We ran r2SCAN+D3(BJ) on Lu2S3 (Pnma) and found that its formation enthalpy is -2.40 eV/atom. When NaSr2LaSe4 (P2/m) (under biaxial strain of -1% in the (001) plane) is calculated with r2SCAN+D3(BJ), the one-third of the trace of the high-frequency dielectric tensor is 5.136 and the n_∞ (orientational average) is 2.266. We ran DFT-HSE06 on Cu3AgCl4 (I-42m) (under biaxial strain of -0.8% in the (001) plane) and found that its out-of-plane strain normal to (001) is 1.262 %. When SrGaPO (P3m1) is calculated with ωB97X, the calculated min. direct gap is 7.465 eV. When YZn5Sb (P4/mmm) is calculated with DFT-PBEsol, the calculated electronic band gap is 0.00 eV. We ran DFT-PBEsol on BaZnGe (P6_3/mmc) (under biaxial strain of +1.6% in the (0001) plane) and found that its near-Fermi-level density of states (DOS, window half-width ≈ 0.2 eV) is 0.236 states/eV per atom, its E_strained − E_unstrained is 3.878 meV per atom and its average in-plane stress (tensile positive) is 1.458 GPa. When FrLi3S2 (P-3m1) (-2% biaxial strain in the (10-10) plane) is calculated with DD-PBE0, the calculated min. direct gap is 5.108 eV. We ran PET-OMat-S+D3(BJ) (machine-learned potential) on Zn3HgSe4 (Cm) and found that its Voigt–Reuss–Hill shear modulus is 21.91 GPa, its polycrystalline Young's modulus (Hill) is 58.34 GPa, its highest Gamma-point phonon wavenumber of the calculated cell is 218.4 cm⁻¹, its energy relative to the composition-weighted average of ZnSe and HgSe in their P63mc forms is 18.95 meV per atom, its ν_H is 0.331 and its aggregate compressional wave velocity V_P is 3.774 km s⁻¹. We ran HISS on InPS3Se (P1) (-1.5% strain applied along the [001] axis) and found that its calculated min. direct gap is 3.753 eV. We ran B1WC on Hg3Zn2STe4 (Cm) and found that its calculated electronic band gap is 0.59 eV. When CuZr2As3 (P-4m2) is calculated with DFT-PBEsol, the bulk modulus B_0 is 125 GPa. When W2MnCo3Ga2 (I4mm) is calculated with MACE-MPA-0 (machine-learned potential), the Debye characteristic temperature from elastic data is 379.6 K. When Sr2Ca2Bi2S (I4/mmm) is calculated with DFT-HSE06, the calculated electronic band gap is 1.19 eV. When B2PSb (R3m) is calculated with DFT-PBEsol, the Debye characteristic temperature from elastic data is 626.6 K. We ran DFT-HSE06 on ScTiP2 (P4/mmm) and found that its Debye characteristic temperature from elastic data is 596.7 K. We ran TM on BaAg2Te2 (I4/mmm) and found that its formation enthalpy is -0.77 eV/atom. We ran DFT-PBEsol on Ga2AlN2As (Imm2) and found that its near-Fermi-level density of states (DOS, window half-width ≈ 0.2 eV) is 0.069 states/eV per atom, its Voigt–Reuss–Hill shear modulus is 70.16 GPa, its polycrystalline Young's modulus (Hill) is 177.9 GPa, its ν_H is 0.268, its calculated Vickers hardness (empirical relation) is 10.60 GPa and its aggregate compressional wave velocity V_P is 6.498 km s⁻¹. When GaRhF6 (R-3) is calculated with rev-vdW-DF2 (remark: doubtful), the hole effective mass m_h* harmonically averaged over directions is 6.292 m_e. We ran DFT (LDA) on MgTi2Pd3 (P4/mmm) (remark: doubtful: it includes the strain energy of another functional's geometry) and found that its formation enthalpy is -0.60 eV/atom. We ran r2SCAN+D3(BJ)-ATM on Y2ScAlO6 (C2/m) and found that its hole effective mass m_h* harmonically averaged over directions is 1.075 m_e and its highest Gamma-point phonon wavenumber of the calculated cell is 746.3 cm⁻¹. We ran optPBE-vdW on MgLa2GaN (P4/mmm) and found that its near-Fermi-level density of states (DOS, window half-width ≈ 0.4 eV) is 0.517 states/eV per atom. We ran r2SCAN+D3(BJ) on ZrSn2S5Se (P3m1) (lattice fixed to that of TiSn2S5Se) and found that its calculated electronic band gap is 0.54 eV. We ran DFT-r2SCAN on CdSe (Fm-3m) and found that its cell parameter a is 5.686 Å, its ρ_calc is 6.917 g/cm3, its mean nearest-neighbour distance is 2.843 Å, its distance from selenium to the closest atom in its first coordination shell is 2.843 Å and its longest Se bond length in the first coordination shell is 2.843 Å. In experiments on CdSe (P63mc), the density is 5.66 g/cm³. When NaIrTe2 (P6_3/mmc) (under biaxial strain of -1.5% in the (0001) plane) is calculated with PET-OMat-S (machine-learned potential) (remark: without LO-TO splitting), the maximum zone-center phonon frequency (no LO-TO splitting) is 179 cm⁻¹. We ran DFT-HSE06 on TiPdAu (I4mm) and found that its lowest q = 0 optical phonon frequency ν_opt (minus sign if imaginary) is 135.6 cm⁻¹. When NbVN2 (Pmm2) (3:3 superlattice) is calculated with DFT-HSE06, the formation enthalpy is -1.22 eV/atom. When CuNb3O8 (C2/c) is calculated with DFT-HSE06, the lowest q = 0 optical phonon frequency ν_opt (minus sign if imaginary) is 54.98 cm⁻¹. When AlSiCN (P3m1) is calculated with DFT-PBEsol, the lowest q = 0 optical phonon frequency ν_opt (minus sign if imaginary) is 242.2 cm⁻¹, the one-third of the trace of the high-frequency dielectric tensor is 5.836, the n_∞ (orientational average) is 2.416 and the birefringence (n_e − n_o) is 0.006. We ran DFT-r2SCAN on TiP-type ZrAs (sheared by +5.4% between the [11-20] and [0001] axes) and found that its bulk resistivity at room temperature is 40.4 μΩ cm. Experiment gives unstrained ZrAs (P63/mmc) a resistivity of 393 μΩ cm (powder, 300 K, four-lead). We ran DFT-r2SCAN on InAlBi2 (I-42d) (remark: without LO-TO splitting) and found that its maximum zone-center phonon frequency (no LO-TO splitting) is 284 cm⁻¹. We ran DFT-PBEsol on thortveitite (Sc2Si2O7) (C2/m) (-1.5% biaxial strain in the (100) plane) and found that its E_strained − E_unstrained is 3.903 meV per atom and its average in-plane stress (tensile positive) is -3.647 GPa. We ran DFT-PBEsol on TiSi4C5 (I-4) (remark: doubtful) and found that its hole effective mass m_h* harmonically averaged over directions is 1.191 m_e.